Computed values

PBE run on In2GaAlO6 [R3, #146], substitutional lead on the gallium site (PbGa), 1/4 substitution finished: unit-cell parameter a = 5.334 Å, unit cell dimension c = 14.09 Å, average bond length at the dopant site (6 nearest neighbors) = 2.305 Å, change in average atomic volume = 4.825 %
PBE run on zinc-blende HgSe [F-43m] finished: unit-cell parameter a = 6.260 Å, ρ = 7.568 g/cm³, mean distance to the closest neighbouring atom = 2.711 Å, closest atom–atom distance = 2.711 Å; vs experiment: a = 6.074 Å (zinc blende), density = 8.25 g/cm³ (300 K)
PBEsol run on LiBi2NbO6 [Pm, #6] finished: unit-cell parameter a = 5.387 Å, lattice parameter b = 3.739 Å, unit cell dimension c = 8.043 Å, ρ = 6.348 g/cm³, mean distance to the closest neighbouring atom = 2.017 Å, β (conventional cell) = 97.63 degrees
PBEsol run on ordered Ta0.5Nb0.5N [P-6m2, #187], substitutional oxygen on the nitrogen site (ON), 1/18 substitution finished: unit-cell parameter a = 2.950 Å, unit cell dimension c = 5.559 Å, average bond length at the dopant site (6 nearest neighbors) = 2.234 Å, change in average atomic volume = 0.259 %
PBE run on BaPbTi2O6 [I4mm, #107] finished: unit-cell parameter a = 5.503 Å, unit cell dimension c = 9.282 Å, ρ = 6.337 g/cm³, mean distance to the closest neighbouring atom = 2.024 Å, average distance from Pb to its 4 nearest neighbors = 2.475 Å
PBE run on kyanite (Al2SiO5) [P-1] finished: unit-cell parameter a = 5.636 Å, lattice parameter b = 7.205 Å, unit cell dimension c = 7.935 Å; vs experiment: a = 7.12, b = 7.848, c = 5.574 Å (single crystal, single-crystal X-ray diffraction, on the paper's own axes)
r²SCAN run on RuPt [Pmn21, #31] finished: unit-cell parameter a = 2.738 Å, lattice parameter b = 8.932 Å, unit cell dimension c = 4.738 Å, ρ = 16.98 g/cm³, mean distance to the closest neighbouring atom = 2.651 Å, closest atom–atom distance = 2.610 Å
PBEsol run on face-centered cubic iridium finished: unit-cell parameter a = 3.830 Å, ρ = 22.73 g/cm³, mean distance to the closest neighbouring atom = 2.708 Å, average distance from Ir to its 12 nearest neighbors = 2.708 Å; vs experiment: a = 3.839 Å (fcc, synthetic), density = 22.65 g/cm³ (ccp, 293 K)
PBEsol run on WTe2, sheet (remark: doubtful) finished: unit-cell parameter a = 3.445 Å, lattice parameter b = 6.244 Å
rev-vdW-DF2 run on WMoSTe3 [P3m1, #156], substitutional bromine on the sulfur site (BrS), 1/4 substitution finished: unit-cell parameter a = 3.464 Å, unit cell dimension c = 13.71 Å, average bond length at the dopant site (3 nearest neighbors) = 2.665 Å, change in average atomic volume = 2.069 %
PBE run on CaMg7Si4 [P-43m, #215], substitutional aluminum on the magnesium site (AlMg) (site 1 of 3), 1/14 substitution finished: unit-cell parameter a = 6.444 Å, average bond length at the dopant site (4 nearest neighbors) = 2.680 Å, change in average atomic volume = -1.024 %
r²SCAN run on Ge3SiO8 [P2] finished: unit-cell parameter a = 4.256 Å, lattice parameter b = 5.260 Å, unit cell dimension c = 4.706 Å
PBE run on MgZnO2 [P3m1], Cu substituting for Zn (site 1 of 2), 1 in 8 finished: unit-cell parameter a = 3.293 Å, unit cell dimension c = 10.44 Å, average bond length at the dopant site (4 nearest neighbors) = 2.013 Å, change in average atomic volume = -0.195 %
PBEsol run on MgInAlO4 [Imma, #74] finished: unit-cell parameter a = 5.920 Å, lattice parameter b = 6.126 Å, unit cell dimension c = 8.605 Å
r²SCAN run on NbTi3O8 [Pmm2, #25] finished: unit-cell parameter a = 3.858 Å, lattice parameter b = 6.075 Å, unit cell dimension c = 8.947 Å
PBEsol run on chromium tetraboride [Immm, #71], substitutional vanadium on the chromium site, 25% V doping finished: unit-cell parameter a = 2.837 Å, lattice parameter b = 4.742 Å, unit cell dimension c = 5.492 Å, average bond length at the dopant site (12 nearest neighbors) = 2.172 Å, change in average atomic volume = 1.466 %
LDA run on NiCu2Au [P2/m, #10] finished: unit-cell parameter a = 4.394 Å, lattice parameter b = 2.662 Å, unit cell dimension c = 8.535 Å, β (conventional cell) = 101.3 degrees
PBEsol run on tetragonal zirconium dioxide, substitutional tantalum on the zirconium site (TaZr), 12.5% Ta doping finished: unit-cell parameter a = 3.587 Å, unit cell dimension c = 5.139 Å, average bond length at the dopant site (4 nearest neighbors) = 1.991 Å, change in average atomic volume = -0.729 %
PBEsol run on ThNi2Ge2 [I4/mmm], under +0.75% of biaxial strain in the (001) plane (on the ordered crystal's own axes) finished: unit-cell parameter a = 4.165 Å, unit cell dimension c = 9.531 Å; vs experiment: unstrained ThNi2Ge2 (ThCr2Si2 type, I4/mmm): a = 4.161, c = 9.677 Å
PBEsol run on Hf2TiVSi8 [Cm, #8] finished: unit-cell parameter a = 15.48 Å, lattice parameter b = 3.576 Å, unit cell dimension c = 7.166 Å, ρ = 6.427 g/cm³, mean distance to the closest neighbouring atom = 2.500 Å, β (conventional cell) = 117.6 degrees
PBEsol run on ordered PbS0.5Se0.5 [P2/m, #10] finished: unit-cell parameter a = 7.350 Å, lattice parameter b = 4.244 Å, unit cell dimension c = 10.40 Å
PBE+D3(BJ) run on ordered GaSe0.75S0.25 [P3m1, #156], substitutional nitrogen on the sulfur site (NS), 1/4 substitution finished: unit-cell parameter a = 3.711 Å, unit cell dimension c = 15.37 Å, average bond length at the dopant site (3 nearest neighbors) = 1.962 Å, change in average atomic volume = -3.204 %
PBE run on MgSiN2 [P3m1] finished: unit-cell parameter a = 3.108 Å, unit cell dimension c = 5.303 Å
PBEsol run on Co2NiSi6 [P-3m1, #164] finished: unit-cell parameter a = 3.773 Å, unit cell dimension c = 9.190 Å, ρ = 5.058 g/cm³, mean distance to the closest neighbouring atom = 2.283 Å, closest atom–atom distance = 2.263 Å